DFT results

## Si$_3$C$_2$N$_6$ (space group R$\bar{3}$c)
hybrid DFT (HSE06) results
calculated least direct gap: 3.24 eV
density: 3.29 g/cm³
energy above competing phases: 505 meV/atom

## Lu$_2$O$_2$(SO$_4$) (space group C2/c)
hybrid DFT (HSE06) results
calculated least direct gap: 7.32 eV

## V2SiB2O10 (space group C2)
r2SCAN+U results
calculated least direct gap: 3.26 eV

## YI$_3$ (space group R$\bar{3}$c)
hybrid DFT (HSE06) results
calculated least direct gap: 3.60 eV

## Ga$_2$OF$_4$ (space group P$\bar{1}$)
hybrid DFT (HSE06) results
calculated least direct gap: 5.28 eV

## Ca2Al3O6 (space group P63mc)
hybrid DFT (HSE06) results
calculated least direct gap: 1.99 eV
density: 2.10 g/cm³
energy above competing phases: 108 meV/atom

## BaBeSiSe₄ (space group Ama2)
DFT (r2SCAN) results
calculated least direct gap: 2.71 eV

## Mg$_2$CuAgSb$_2$ (space group I$\bar{4}$c2)
hybrid DFT (HSE06) results
calculated least direct gap: 0.63 eV

## CuInCr4S8 (space group F-43m)
hybrid DFT (HSE06) results
calculated least direct gap: 1.84 eV

## NaBiTeSe (space group R$\bar{3}$m)
hybrid DFT (HSE06) results
calculated least direct gap: 1.94 eV

## PbZrMoO6 (space group R3m)
hybrid DFT (HSE06) results
calculated least direct gap: 3.23 eV

## SrCa(O$_2$)$_2$ (space group C2)
hybrid DFT (HSE06) results
calculated least direct gap: 5.33 eV

## SrTa2V2O11 (space group Cc)
DFT (r2SCAN) results
calculated least direct gap: 3.22 eV

## Lu$_2$SnS$_5$ (space group Imm2)
hybrid DFT (HSE06) results
calculated least direct gap: 2.58 eV

## KInGe$_3$Si$_2$ (space group Cmc2$_1$)
hybrid DFT (HSE06) results
calculated least direct gap: 0.28 eV

## CoGa$_2$O$_4$ (space group Fd$\bar{3}$m)
hybrid DFT (HSE06) results
calculated least direct gap: 3.74 eV
calculated band gap with spin-orbit coupling: 3.57 eV
experiment: band gap = 3.55 eV (spinel)

## Ca$_2$Hf$_5$O$_{12}$ (space group P$\bar{1}$)
hybrid DFT (HSE06) results
calculated least direct gap: 6.17 eV
calculated band gap with spin-orbit coupling: 5.98 eV
density: 8.14 g/cm³
energy above competing phases: 31 meV/atom

## Cs$_2$RbBiTe$_3$ (space group P2$_1$3)
hybrid DFT (HSE06) results
calculated least direct gap: 2.13 eV
calculated band gap with spin-orbit coupling: 1.70 eV

## Sr$_2$IrO$_4$ (space group P$\bar{6}$2m)
hybrid DFT (HSE06) results
calculated least direct gap: 1.59 eV
experiment: Sr2IrO4 (layered perovskite, K2NiF4-derived, I41/acd): smallest direct gap = 0.43 eV (single crystal, 10 K, spectroscopic ellipsometry)

## Se$_2$S (space group P2/c)
hybrid DFT (HSE06) results
calculated least direct gap: 2.00 eV

## Li$_2$CuSb (space group P4/nmm)
hybrid DFT (HSE06) results
calculated least direct gap: 0.98 eV

## Mo$_4$Te$_5$Se$_3$ (space group R3m)
hybrid DFT (HSE06) results
calculated least direct gap: 1.56 eV
calculated band gap with spin-orbit coupling: 1.19 eV

## BeGeAs$_2$ (space group I$\bar{4}$2d)
hybrid DFT (HSE06) results
calculated least direct gap: 1.69 eV
density: 4.87 g/cm³
energy above competing phases: -63 meV/atom

## GeOF2 (space group Pna21)
hybrid DFT (HSE06) results
calculated least direct gap: 6.68 eV
density: 3.04 g/cm³
energy above competing phases: -2 meV/atom